Calculated properties

According to HSE, InWN3 [#161] has a calculated band gap E_g of 2.46 eV.
At the DFT-LDA level, ordered Si0.5Ge0.5S2 [#88] shows a cell volume per atom of 20.4 Å³/atom.
At the r²SCAN level, BaSnHgO2Cl2 [#8] shows an electron effective mass of 1.04 m_e.
According to DFT-LDA, Sr2HfS4 [#139] has a calculated band gap E_g of 0.20 eV.
According to PET-OMat-S (machine-learned potential), Sc2ZnAl3 [#166] (biaxially strained by +0.75% in the (0001) plane) (remark: without LO-TO splitting) has a highest-frequency Γ mode without LO–TO splitting of 423 cm-1.
According to HSE, ZrZnGa2 [#123] (at a pressure of 1.5 GPa) has a softest optical mode frequency at q = 0 (negative if unstable) of 130.4 cm-1.
At the GGA-PBEsol level, Ca2IrInN [#123] (remark: without LO-TO splitting) shows a highest-frequency Γ mode without LO–TO splitting of 798 cm-1.
At the r²SCAN level, Cs2RbBr3 [#164] (remark: without LO-TO splitting) shows a highest-frequency Γ mode without LO–TO splitting of 102 cm-1.
At the vdW-DF2 level, MgZnSi2P4 [#8] shows an electron effective mass of 0.36 m_e.
At the HISS level, CaCoCu2 [#160] shows a magnetic moment per atom of 0.47 Bohr magnetons per atom.
At the PET-OMat-S (machine-learned potential) level, In3GaP2Sb2 [#12] shows a softest optical mode frequency at q = 0 (negative if unstable) of -42.59 cm-1.
At the PET-MAD-S 1.6 (machine-learned potential) level, Sc6AsP2S3 [#12] shows a cell volume per atom of 18.6 Å³/atom.
At the spline MEAM (force field) level, β-W (biaxially strained by +1.5% in the (001) plane) shows a softest optical mode frequency at q = 0 (negative if unstable) of 56.66 cm-1.
According to r²SCAN, Cd3HgZn2Te3Se3 [Cm] has a cell volume per atom of 29.8 Å³/atom.
At the MS-PBEl level, MnGaGe [P4/nmm] (-3.6% biaxial strain in the (100) plane) shows a magnetic moment per atom of 0.62 Bohr magnetons per atom. As measured, unstrained MnGaGe (P4/nmm) has a saturation moment per atom of 0.5533 μB (4.2 K, saturation magnetization).
At the HSE level, MgSc2B6 [#191] shows a cell volume per atom of 9.8 Å³/atom.